Calculated properties

NiCu in P-6m2 | r2SCAN | formation energy per atom: 0.1 eV per atom
zinc-blende SiGe, at 4 GPa | Tersoff (force field) | V/N: 20 Å³/atom
Fe3Se4 (triiron tetraselenide) in C2/m, spins ferromagnetic | r2SCAN | magnetic moment: 0.6 Bohr magnetons per atom; vs experiment: Fe3Se4 (C2/m): saturation moment per atom = 0.1671 μB (powder, experimental value quoted from Tewari 2020)
copper aluminum iodide CuAlI4, 2D slab, +0.5% biaxial strain in its plane | PBE+D3(BJ) (remark: without LO-TO splitting) | ω_max(Γ): 299 cm^-1